DFT results

According to MACE-MPA-0 (machine-learned potential), cubic lithium bismuthide [Fm-3m] has a cell volume per atom of 19 Å³ per atom.
According to PBEsol, Sr2CaWO6 [Fm-3m] (at p = 4 GPa) has a unit cell dimension a of 8.140 Å, a calculated density of 6.098 g/cm3, a ⟨dNN⟩ of 2.122 Å, a minimum first-shell distance around Sr of 2.881 Å, a distance from Sr to its farthest first-shell neighbor of 2.881 Å and a ΔV/V of -2.862 %.
According to LAK, ordered Mo0.5W0.5SSe [P-6m2] has a hole effective mass mh* harmonically averaged over directions of 0.696 m_0.
At the HSE06@PBE level, GeSi2N4 [P21/m] (+1% biaxial strain in the (010) plane, other dimensions held) shows a calculated min. direct gap of 5.109 eV.
At the rigid-ion Morse (force field) level, ZnSc2O4 [Fd-3m] (under biaxial strain of +2% in the (001) plane) shows an energy difference ΔE with respect to the unstrained lattice of 7.070 meV per atom and a mean in-plane stress (negative in compression) of 4.670 GPa.
At the r2SCAN level, palladium silicide (Pd2Si) [I4/mmm] shows a cell volume per atom of 15 Å³ per atom. In the lab, Pd2Si (P-62m) shows a volume of 13.94 Å³/atom (diffraction).
According to rSCAN, GdYbAl2O6 [P-3m1] (at p = 10 GPa) (remark: 4f moments left out) has a net magnetic moment μ of 0.7 μB per atom.
At the PET-OMat-S (machine-learned potential) level, ordered NiZnSb0.5As0.5 [P4mm] (-1% [001] uniaxial strain) shows a lowest zone-center optical phonon frequency (negative if imaginary) of 83.17 cm⁻¹.
According to TPSS, Mn2YNbO6 [Cc] has a net magnetic moment μ of 1.0 μB per atom.
At the r2SCAN level, Li5V6O12 [P-1] shows a largest atomic spin magnetic moment of 1.810 μ_B.
At the PBE+U level, BaMnGa4O8 [Imm2] shows a cell volume per atom of 14 Å³ per atom.
According to r2SCAN, ordered Ga1.5Al0.5O3 [Cm] (remark: doubtful: it includes the strain energy of another functional's geometry) has a formation energy from the elements of -2.3 eV per atom.
According to PBE+D3(BJ), ordered MoS1.5Se0.5 [P3m1] (-1% [0001] uniaxial strain) has a CBM effective mass of 0.57 m_0.
According to PBEsol, magnesium chromate (MgCrO4) [Cmcm] (-2% [001] uniaxial strain) has a distance from Mg to its farthest first-shell neighbor of 2.083 Å and an avg. transverse strain εT of 0.372 %.
According to PBEsol, AgBiO2 [C2/m] has a cell volume per atom of 18 Å³ per atom.
At the PBE level, NbMoCo4 [F-43m] (under biaxial strain of -3.6% in the (001) plane) shows a density of states within about 0.2 eV of the Fermi energy of 1.657 states/eV per atom.